r2SCAN run on Y3Zn2Ga9 [Immm] finished: shear modulus of elasticity = 46.6 GPa, Young's modulus = 117 GPa, Poisson ratio = 0.26, density = 6.61 g/cc, bulk modulus = 81.4 GPa, elastic anisotropy index Aᵁ = 0.15
r2SCAN run on Ga₈ZnPt₆ [No. 148] finished: absorption cross section per particle volume (C_abs/V) for a small sphere immersed in water, 400 to 700 nm = 15 μm²/μm³, absorption cross section per particle volume (C_abs/V) for a small sphere immersed in water, 700 to 1350 nm = 8.2 μm²/μm³
r2SCAN+rVV10 run on Na2MgGeBr6 [R3] finished: ab-plane hole mass = 6.5 m₀, mh* along c = 4.0 m₀
r2SCAN run on AlFe₂Si [No. 221] finished: absorption cross section per particle volume (C_abs/V) for a small sphere immersed in water, 400 to 700 nm = 14 μm²/μm³, absorption cross section per particle volume (C_abs/V) for a small sphere immersed in water, 700 to 1350 nm = 9.5 μm²/μm³
HSE06 run on ScBiCa₂O₆ [No. 14] finished: computed E_gap = 3.73 eV
r2SCAN run on Cu₂TeS [No. 160] finished: CIE L* = 79, CIE a* = 9, CIE 1976 b* coordinate = 39, C* = 40
HSE06 run on In(NO₃)₃·5H₂O [No. 15] finished: computed smallest direct gap = 5.75 eV, bandgap calculated with spin–orbit coupling (SOC) = 5.73 eV
r2SCAN run on Ag₄Cu₃ [No. 139] (remark: metallic, and in good metals electrons carry most of the heat) finished: Pugh ratio (K/G) = 3.64, longitudinal sound velocity = 4.06 km s⁻¹, speed of sound (transverse waves) = 1.82 km s⁻¹, Debye-averaged speed of sound = 2.05 km s⁻¹, ΘD = 249 K, minimum lattice thermal conductivity κ_min = 0.71 W/(m K)
HSE06 run on CsFeF3 [C2/c] finished: computed E_gap = 4.05 eV
r2SCAN+rVV10 run on NiCuS₄ [No. 15] finished: Vzz(Cu) = 1.91 ×10²¹ V/m², electric field gradient asymmetry η at the copper nucleus = 0.90, magnitude of the Cu quadrupole coupling constant = 10.2 MHz, frequency of the uppermost Cu NQR line = 5.73 MHz, Vzz(Ni) = -12.4 ×10²¹ V/m², electric field gradient asymmetry η at the nickel nucleus = 0.19
r2SCAN+rVV10 run on C8H4O4Sn [C2] finished: atomic volume = 11.1 Å3/atom [experimental value: volume = 11.59 Å³/atom (293 K, diffraction)]
r2SCAN run on TaNi2Ir [Amm2] finished: CIE L* = 81, CIE a* = -1, CIE 1976 b* coordinate = 1, C* = 1
r2SCAN run on RuNb₆Ti₂ [No. 12] finished: R at λ = 450 nm = 58 %, R at λ = 550 nm = 63 %, R at λ = 633 nm = 63 %, R at λ = 650 nm = 62 %
r2SCAN+U run on NaCrC₂O₆ [No. 148] finished: TC = 15 K, mean-field transition temperature TMF = 29 K, Weiss constant θ = 29 K, energy width of the spin-wave spectrum = 7.6 meV, magnon stiffness = 5.7 meV Å², exchange stiffness coefficient = 0.07 pJ/m
r2SCAN+rVV10 run on Na3Y3NpSe8 [R-3m] finished: largest local spin moment inside an integration sphere = 3.06 μ_B
r2SCAN run on Al₂IrZr₆ [No. 189] finished: ħω_p = 3.82 eV, rms band velocity at the Fermi level = 3.20 ×10⁵ m/s, bulk resistivity × electron mean free path = 11.8 ×10⁻¹⁶ Ω m², lowest Drude plasma frequency = 2.54 eV, maximum Drude plasma frequency = 5.55 eV, product of bulk resistivity and mean free path (ρ0λ) along the optimal axis = 6.56 ×10⁻¹⁶ Ω m²